Computed values

Formula & Space group & Case & Functional & Remark & Largest on-site spin moment [μ_B] & expt. \\
\hline
Mn4HgO8 & C2/m & on the lattice of Mn4ZnO8 & revPBE & - & 3.356 & - \\
Lu4NiAl12 & Im-3m, cubic & - & GGA-PBE & - & 0.000 & - \\
ordered MnS0.5Se0.5 & P4mm, tetragonal & - & PBE+rVV10L & - & 3.631 & - \\
CaNiC2O6 & R-3, rhombohedral & - & r²SCAN & - & 1.720 & - \\
CePb2TaO6 & R3 & - & MS2 & - & 0.897 & - \\
chromium(III) vanadate & Imma, orthorhombic & - & rSCAN & - & 2.822 & CrVO4 (Cmcm): ordered moment 2.1 μB (powder, for Cr, 4.2 K, low-resolution neutron diffraction) \\
TlInVO4 & P-3m1, trigonal & - & r²SCAN & - & 0.000 & - \\
Gd5Ga2Al & I4/mcm, tetragonal & - & PBE+U & - & 7.120 & - \\
BaIn2V4O12 & I-4, tetragonal & - & r²SCAN & - & 0.000 & - \\
EuGeSi3O9 & P-6c2, hexagonal & - & PBE+U & - & 6.740 & - \\
BaCrO3 & Pm-3m, cubic & on the lattice of BaMoO3 & HSE & - & 2.413 & - \\
BaSrIrO4 & I4mm, tetragonal & - & LAK & doubtful & 0.642 & - \\